First-principles data

## monoclinic TaScPb₂S₆ (C2/m)
SevenNet-l3i5 (machine-learned potential) results
remark: without LO-TO splitting
highest zone-center phonon frequency: 404 cm-1

## antifluorite Li₂Se (Fm3̄m), (110)-plane biaxial strain: +1%
PBE results
remark: without LO-TO splitting
highest zone-center phonon frequency: 335 cm-1

## tetragonal RuW (P4/mmm)
PW91 results
remark: without LO-TO splitting
highest zone-center phonon frequency: 199 cm-1

## trigonal Te (P3₂21), uniaxial [11̄00] strain of -4.5%, laterally clamped
PBE+D3(BJ) results
remark: without LO-TO splitting
highest zone-center phonon frequency: 131 cm-1
measured: unstrained Te (crystalline tellurium, P3121): highest zone-centre phonon = 142 cm⁻¹ (Raman scattering)

## tetragonal ordered Hf₀.₅Zr₀.₅N (P4/nmm)
PET-MAD-S 1.6 (machine-learned potential) results
remark: without LO-TO splitting
highest zone-center phonon frequency: 501 cm-1

## HfZrSe4 (P-3m1), +2.25% biaxial strain in the (0001) plane
PBE+D3(BJ) results
remark: without LO-TO splitting
highest zone-center phonon frequency: 245 cm-1

## NiWO4 (P2/c)
PBEsol results
remark: not the ground state; without LO-TO splitting
highest zone-center phonon frequency: 829 cm-1
measured: highest zone-centre phonon = 891 cm⁻¹ (wolframite, monoclinic, powder, Raman)

## CdHgSe2 (P-4m2), -1.5% biaxial strain in the (001) plane
PET-OMat-S (machine-learned potential) results
remark: without LO-TO splitting
highest zone-center phonon frequency: 166 cm-1

## Mn6FeNi7 (P4/mmm)
MEAM (force field) results
remark: without LO-TO splitting
highest zone-center phonon frequency: 304 cm-1

## tetragonal SnMgO₂ (P4mm)
LDA results
remark: without LO-TO splitting
highest zone-center phonon frequency: 608 cm-1

## cubic In₃BP₄ (P4̄3m)
PBE results
remark: without LO-TO splitting
highest zone-center phonon frequency: 515 cm-1

## orthorhombic WRuO₅ (Amm2)
CHGNet 0.3.0 (machine-learned potential) results
remark: without LO-TO splitting
highest zone-center phonon frequency: 737 cm-1

## tetragonal CTiO₄ (I4₁/amd)
PBE results
remark: without LO-TO splitting
highest zone-center phonon frequency: 976 cm-1

## cubic Ga₂PdLi (Fm3̄m)
vdW-DF2 results
remark: without LO-TO splitting
highest zone-center phonon frequency: 251 cm-1

## trigonal Pt₃Co₅Mn₂ (P3m1)
PET-OMat-S (machine-learned potential) results
remark: without LO-TO splitting
highest zone-center phonon frequency: 276 cm-1

## hexagonal CuCaP (P6₃/mmc), -3% axial strain in the [0001] direction
r²SCAN results
remark: without LO-TO splitting
highest zone-center phonon frequency: 300 cm-1

## trigonal Al₂W₃Hf₃C₄ (P3̄m1)
PBE results
remark: without LO-TO splitting
highest zone-center phonon frequency: 669 cm-1

## Ba2ZrTiO6 (P4mm), -2% biaxial strain in the (110) plane
PET-OMAD-S (machine-learned potential) results
remark: without LO-TO splitting
highest zone-center phonon frequency: 768 cm-1

## zinc-blende GaAs (F-43m), -1% uniaxial strain along [001]
Tersoff (force field) results
remark: without LO-TO splitting
highest zone-center phonon frequency: 352 cm-1
measured: unstrained GaAs (F-43m): highest zone-centre phonon = 267.5 cm⁻¹ (zone-centre TO phonon)

## cubic AlRu₂Mo (Fm3̄m), P = 3 GPa
PET-OMat-S (machine-learned potential) results
remark: without LO-TO splitting
highest zone-center phonon frequency: 308 cm-1

## WMo (Cmmm), -1% biaxial strain in the (010) plane
EAM (force field) results
remark: without LO-TO splitting
highest zone-center phonon frequency: 277 cm-1

## tetragonal Cd₂ScAsO₆ (P4/mmm)
PET-OMat-S (machine-learned potential) results
remark: without LO-TO splitting
highest zone-center phonon frequency: 808 cm-1

## SnSSe, sheet, -1.2% biaxial strain in its plane
PET-MAD-S 1.6+D3(BJ) (machine-learned potential) results
remark: without LO-TO splitting
highest zone-center phonon frequency: 343 cm-1

## Heusler Ru₂MnSi (Fm3̄m)
PBEsol results
remark: not the ground state; without LO-TO splitting
highest zone-center phonon frequency: 308 cm-1

## tetragonal CrCuBaYO₅ (P4mm)
PET-OMat-S (machine-learned potential) results
remark: without LO-TO splitting
highest zone-center phonon frequency: 583 cm-1

## CaSi6N8 (Imm2)
PET-MAD-S 1.6 (machine-learned potential) results
remark: without LO-TO splitting
highest zone-center phonon frequency: 1092 cm-1

## monoclinic VNbMoSi₆ (P2)
SevenNet-l3i5 (machine-learned potential) results
remark: without LO-TO splitting
highest zone-center phonon frequency: 390 cm-1

## monoclinic Mn₃CrO₈ (C2/m)
MACE-MPA-0 (machine-learned potential) results
remark: without LO-TO splitting
highest zone-center phonon frequency: 630 cm-1

## NbSSe, 2D sheet
PBEsol results
remark: without LO-TO splitting
highest zone-center phonon frequency: 373 cm-1

## wurtzite-derived MgGeN₂
PBEsol results
remark: without LO-TO splitting
highest zone-center phonon frequency: 772 cm-1

## monoclinic TaLaO₄ (P2/c), -1% axial strain in the [001] direction
r²SCAN results
remark: without LO-TO splitting
highest zone-center phonon frequency: 793 cm-1
measured: unstrained TaLaO4 (P21/c): highest zone-centre phonon = 832 cm⁻¹ (polycrystal, 97.5% dense, infrared reflectivity fit)

## rhombohedral TiSiC₂ (R3m), -1.6% axial strain in the [0001] direction
PBEsol results
remark: without LO-TO splitting
highest zone-center phonon frequency: 770 cm-1